Within LDA, Ba₂In₂O₅ (Pmm2) (remark: doubtful: it includes the strain energy of another functional's geometry) is found to have an enthalpy of formation of -2.37 eV per atom.
Within PET-MAD-S 1.6 (machine-learned potential), Ga₂TeSe (Pbcm) is found to have a cell volume per atom of 26.6 Å³/atom.
C14 Laves phase TiFe₂ (P6₃/mmc) ([11-20] axis strained uniaxially by +1%) was studied in EAM (force field), where its cell volume per atom equals 13.3 Å³/atom. In the lab, unstrained TiFe2 (P63/mmc) shows a volume of 12.89 Å³/atom (diffraction).
CaF2 (Fm-3m) (+1% biaxial strain in the (001) plane) was studied in PBEsol, where its theoretical energy band gap equals 6.79 eV. In the lab, unstrained CaF2 (fluorite, Fm-3m) shows a band gap of 12.0 eV.
Within PBE, Al₂Te₃ (R3) (+3% [1-100]/[0001] shear strain) is found to have a theoretical energy band gap of 0.60 eV. In experiments on unstrained Al2Te3 (phase not stated), the band gap is 2.5 eV.
Within r2SCAN, GaBNP (P-6m2) ([11-20] axis strained uniaxially by +1.6%) is found to have a theoretical energy band gap of 0.45 eV.
Within revTPSS, Mg₂Zn (R32) is found to have a DOS near EF (about ±0.2 eV) of 0.321 states/eV per atom.
Within HSE06, Mn₂SeTe (C222) is found to have a magnetization M of 0.00 Bohr magnetons per atom.